Computed values

crystal  symmetry  case  functional  remark  result  measured
BaYAlO4  I4mm  on the lattice of BaLaAlO4  DFT-PBEsol  -  mean nearest-neighbour (NN) spacing 2.042 Å; avg. NN distance at the Y site (9 neighbors) 2.554 Å  -
Fe5BGe2  I4/mcm  +1% biaxial strain in the (100) plane  DFT-PBEsol  -  magnetization M 1.2 μB per atom  -
lead dioxide (PbO2)  C2/m  -  DFT (r2SCAN)  -  formation energy per atom -1.0 eV per atom  PbO2 (tetragonal, P42/mnm): formation enthalpy = -277.4 kJ/mol (298 K)
NbMnGaC  P-6m2  -  PBEsol+DMFT  -  highest long-lived on-site d-electron moment in the paramagnetic (PM) phase 0.716 Bohr magnetons; largest unscreened (instantaneous) d-shell local moment 2.044 Bohr magnetons; quasiparticle mass enhancement factor m*/mb 1.769  -
LaVS4  I4_1/a  -  DFT-PBEsol  -  lowest zone-center optical phonon frequency (negative if imaginary) 28.23 cm^-1  -
CeYCu4In2  P4/mmm  -  MACE-MPA-0 (machine-learned potential)  -  formation energy per atom -0.3 eV per atom  -
Ta5Rh  Cmmm  +3% uniaxial strain along [100], other dimensions held  hybrid DFT (HSE06)  -  computed band gap 0.0 eV  -
RbCN  R3m  -  PET-OMat-S (machine-learned potential)  -  cell volume per atom 23 A^3/atom  -
CdHgZn4Se6  P3m1  -  hybrid DFT (HSE06)  -  computed band gap 1.2 eV  -
Ba4HgPb2  R-3m  on the lattice of Sr4HgPb2  DFT-PBEsol  -  elastic stiffness c44 11.62 GPa; Poisson's ratio νH in the Hill approximation 0.352; polycrystalline longitudinal elastic wave velocity vl 2.663 km s⁻¹; isotropic aggregate VS 1.272 km s⁻¹; elastic-constant Debye temperature TD 128.5 K  -
Ag6AsPS6  R3  at 1.5 GPa  DFT (r2SCAN)  -  volume strain εV -4.194 %  -
YCo  Cmcm  -3% uniaxial strain along [100]  DFT-PBEsol  -  N(E) within ~0.2 eV of EF 0.889 states/eV per atom; Fermi-surface average of vF 1.717 10⁵ m/s; energy relative to the unstrained structure 3.131 meV per atom; stress along the uniaxial loading direction (positive for tension) -1.756 GPa  -
Pd7Tl  Fm-3m  -  r2SCAN+D3(BJ)  -  N(E) within ~0.2 eV of EF 1.319 states/eV per atom  -
Cd2Pb3S3Se2  R-3m  -  r2SCAN+SOC  doubtful  CBM effective mass 0.25 m_e  -
WNb2S6  P-6m2  -  GFN1-xTB (tight binding)  doubtful: it relaxed to a cell whose proportions differ from the given one's by over 8%  computed band gap 0.0 eV  -
Sr3MoO6  P21/c  -1% biaxial strain in the (100) plane  hybrid DFT (HSE06)  -  computed band gap 3.7 eV  -
CeCoGeH  P4/nmm  -1.6% biaxial strain in the (110) plane  CHGNet 0.3.0 (machine-learned potential)  doubtful: it relaxed to a cell whose proportions differ from the given one's by over 8%  cell volume per atom 14 A^3/atom  unstrained CeCoGeH (P4/nmm): volume = 15.78 Å³/atom (diffraction)
CaFeOTe  P2_1/m  -  DFT (r2SCAN)  -  largest atomic spin magnetic moment 3.412 Bohr magnetons  -
Ir3AlB  R-3m  on the lattice of Ir3InB  DFT (r2SCAN)  -  mean nearest-neighbour (NN) spacing 2.245 Å; avg. NN distance at the Al site (10 neighbors) 2.834 Å  -
LaZr2Sn  Cmcm  -  MACE-MPA-0 (machine-learned potential)  -  lowest zone-center optical phonon frequency (negative if imaginary) 48.96 cm^-1  -
Ti2ZnGa3  Cmmm  -  hybrid DFT (HSE06)  -  computed band gap 0.0 eV  -
YHfNi2  P4/mmm  -  MACE-MPA-0 (machine-learned potential)  -  lowest zone-center optical phonon frequency (negative if imaginary) 63.27 cm^-1  -
ordered Ga0.6Al0.4As  I-4m2  -1.5% uniaxial strain along [100]  DFT-PBEsol  -  CBM effective mass 0.07 m_e  -
NaGaSe2  Ibam  -  SCAN  -  CBM effective mass 0.34 m_e  -